Computed values

r2SCAN predicts that La1 Ni1 Rh1 Zn1 [R3m] has a bulk elastic modulus of 73 GPa. r2SCAN predicts that Ca7 O2 Sb3 [I4/mmm] has a bulk elastic modulus of 54 GPa. r2SCAN predicts that Au2 Ca1 Ga2 Mg2 [R-3m] has a bulk elastic modulus of 65 GPa. r2SCAN gives Sb3 Sc4 [I-43d] a bulk elastic modulus of 76 GPa. r2SCAN predicts that Mo3 V3 W1 [P21/m] has a bulk elastic modulus of 247 GPa. r2SCAN+rVV10 gives MnH2C6O4S [C2/c] a bulk elastic modulus of 24 GPa. r2SCAN+rVV10 gives Bi1 Cu1 Se3 Sr1 [P21/m] a bulk elastic modulus of 49 GPa. r2SCAN gives Au1 Ca2 Ga3 [Pmm2] a bulk elastic modulus of 55 GPa. r2SCAN gives niobium monosulfide [Pnma] a bulk elastic modulus of 131 GPa. r2SCAN predicts that Zr3Ta3FeGa2 [P-62m] has a bulk elastic modulus of 152 GPa. r2SCAN predicts that Y2Co2Al [C2/c] has a bulk elastic modulus of 83 GPa. r2SCAN predicts that N1 O1 Sn2 Y6 [Fm-3m] has a bulk elastic modulus of 92 GPa. r2SCAN gives MgZr2C [P63/mmc] a bulk elastic modulus of 92 GPa. r2SCAN predicts that Ag1 S2 Ta1 [P63/mmc] has a bulk elastic modulus of 103 GPa. r2SCAN predicts that C1 Re2 Si2 Th2 [C2/m] has a bulk elastic modulus of 144 GPa. r2SCAN predicts that Zr6Fe7Al16 [Fm-3m] has a bulk elastic modulus of 122 GPa. r2SCAN+rVV10 gives arsenic oxytrifluoride [P1] a bulk elastic modulus of 21 GPa. r2SCAN predicts that Zr5Co4Pt [P4/mmm] has a bulk elastic modulus of 139 GPa. r2SCAN gives strontium metasilicate [Pna21] a bulk elastic modulus of 63 GPa. In the lab, SrSiO3 (Pm-3m) shows a bulk modulus of 211 GPa (diamond-anvil cell P-V data). r2SCAN predicts that Al1 Co3 Zr2 [P63/mmc] has a bulk elastic modulus of 134 GPa. r2SCAN predicts that Hf2 Ni2 Ti3 [C2/m] has a bulk elastic modulus of 136 GPa. r2SCAN predicts that Cu2 Ga1 Zr2 [P4/mbm] has a bulk elastic modulus of 130 GPa. r2SCAN gives Au3 Cr1 Ti4 [P4/mmm] a bulk elastic modulus of 135 GPa. r2SCAN predicts that Ag2 Au4 Ba3 Mg2 [P-3m1] has a bulk elastic modulus of 43 GPa.